[PET-OMat-S (machine-learned potential)] In₆Se₇ [P2₁/m, no. 11], +1.6% uniaxial deformation along [010]: V/N = 27.4 Å^3/atom; vs measured: unstrained In6Se7 (P21): volume = 25.55 Å³/atom (diffraction)
[r2SCAN] GaAuSe₂ [P3m1, no. 156]: V/N = 25.8 Å^3/atom